Simulation summary

RPA@r2SCAN predicts that GaSc3N4 (C2/m) has a formation energy per atom of -1.57 eV per atom.
Experiment gives PtSn (P63/mmc) a formation enthalpy of -117.2 kJ/mol (298 K, direct calorimetry). LAK predicts that hexagonal PtSn has a formation energy per atom of -0.54 eV per atom.
LDA predicts that Pb3SnSe2S2 (C2/m) has a formation energy per atom of -0.56 eV per atom.
r²SCAN predicts that HfNiRhIn (F-43m) has a formation energy per atom of -0.60 eV per atom.
r²SCAN predicts that HfIrCuIn (F-43m) has a formation energy per atom of -0.48 eV per atom.
LDA gives SrTi2Ir3 (P4/mmm) (remark: doubtful: it includes the strain energy of another functional's geometry) a formation energy per atom of -0.59 eV per atom.
PET-OMat-S (machine-learned potential) predicts that CoNi3Ga4Ge4 (I-42m) has a formation energy per atom of -0.23 eV per atom.
r2SCAN+rVV10 gives zinc zirconate (R-3) a formation energy per atom of -2.83 eV per atom.